Computed values

C10H4Cl2N4Te4 (space group P2_1/c) by vdW-DF2 (remark: doubtful: it includes the strain energy of another functional's geometry) -> formation enthalpy 0.11 eV per atom
C40 NbSi2 (space group P6222), +3% biaxial strain in the (10-10) plane by PBEsol -> volume 15.1 A^3/atom [experiment: unstrained NbSi2 (P6222): volume = 14.60 Å³/atom (diffraction)]